compound; symmetry; case; theory; remark; highest phonon wavenumber at q = 0 (without LO–TO splitting) [cm-1]; measured
Ca3Tl3SeS2Cl3; Cm, monoclinic; under uniaxial strain of +2% in the [100] direction; rVV10; without LO-TO splitting; 239; -
Co3CuAl2; P4mm, tetragonal; -; r²SCAN; "doubtful; without LO-TO splitting"; 334; -
K2VI3F; Immm, orthorhombic; -; HSE06; without LO-TO splitting; 321; -
ordered Ba3Mg0.5Zn0.5O4; R32, rhombohedral; -; SG4; without LO-TO splitting; 638; -
RhNiCuGa; F-43m, cubic; -; PBEsol; without LO-TO splitting; 244; -
AlAgZn; P-6m2, hexagonal; in the MgAgZn lattice; HSE06; without LO-TO splitting; 170; -
Ba2AuSb; Fm-3m, cubic; -; PET-OMat-S (machine-learned potential); without LO-TO splitting; 89; -
KAgGeCl6; F-43m, cubic; -; vdW-DF; without LO-TO splitting; 292; -
Hg2Cu3; C2/m; -; HSE06; without LO-TO splitting; 184; -
Sc3SeO2; Immm, orthorhombic; -; MACE-MPA-0 (machine-learned potential); without LO-TO splitting; 350; -
In4Al3P6Sb; Cm; +3% shear strain between [001] and [010]; HSE06; without LO-TO splitting; 434; -
L12 Pt3Sn; Pm-3m, cubic; under biaxial strain of +1% in the (111) plane; LDA; without LO-TO splitting; 176; -
NiAgAl; Cmcm; -; PBEsol; without LO-TO splitting; 302; -
NaBaTa2O6; P4/mmm, tetragonal; -; SevenNet-0 (machine-learned potential); without LO-TO splitting; 659; -
EuAgSeF; P4/nmm, tetragonal; -; r²SCAN; without LO-TO splitting; 279; -
Rh5Zn; P4/mmm, tetragonal; (001)-plane biaxial strain: +2.4%, cell clamped out of plane; r²SCAN; without LO-TO splitting; 212; -
PbGe7; I-42m, tetragonal; -; LDA; without LO-TO splitting; 281; -
AlB3P2As2; P3m1, trigonal; -; GFN1-xTB (tight binding); without LO-TO splitting; 724; -
LiRhF4; Cmmm, orthorhombic; uniaxial strain ∥ [010]: +2.4%, transverse dimensions constant; Hartree-Fock+SOC; without LO-TO splitting; 606; -
MgSO4; I-4; -; HISS; without LO-TO splitting; 1223; MgSO4 (Pnma): highest zone-centre phonon 1256 cm⁻¹ (powder, Raman spectroscopy)
MgSc2GeO6; R3; -; SevenNet-0+D3(BJ) (machine-learned potential); without LO-TO splitting; 655; -
Hf2TaVS4Se4; C2/m, monoclinic; -; rVV10; without LO-TO splitting; 320; -
ZnPbSn2P3Sb; P1, triclinic; -; PBEsol; without LO-TO splitting; 330; -
TiTaGaC; P-3m1, trigonal; in the HfTaGaC lattice; HSE06; without LO-TO splitting; 644; -